Mo2Ru2CN3 (P3m1, #156) by PET-MAD-S 1.6 (machine-learned potential) → cell volume per atom 10.6 Å³ per atom
Sc2InGaSe6 (R3, #146) by SevenNet-0 (machine-learned potential) → softest optical mode frequency at q = 0 (negative if unstable) 41.04 cm^-1
willemite-II Si3N4, -1% biaxial strain in the (001) plane by PBEsol (remark: without LO-TO splitting) → ω_max(Γ) 931 cm^-1 [measured: unstrained Si3N4 (P63/m): highest zone-centre phonon = 1047 cm⁻¹ (Raman)]
CaMgCd2Cl8 (P2/m, #10), +3.38% shear strain between [010] and [100] by r2SCAN+D3(BJ) → electron effective mass 0.49 mₑ
Ga7BN8 (Pm) by PBEsol → longitudinal acoustic velocity (polycrystalline average) 7.775 km s⁻¹, transverse sound velocity vt of the polycrystalline aggregate 4.466 km s⁻¹, θD from the mean sound velocity 673.5 K
Ir2Co3 (Immm, #71), -1.5% biaxial strain in the (001) plane by r2SCAN → magnetic moment 1.23 μB per atom
ZrMo2O8, two-dimensional structure, +0.5% biaxial strain in its plane by LAK → calculated energy band gap 3.78 eV
SnF4 (I4/mmm), at 2 GPa by r2SCAN+D3(BJ) → cell volume per atom 12.3 Å³ per atom [measured: SnF4 (I4/mmm) at ambient pressure: volume = 13.01 Å³/atom (diffraction)]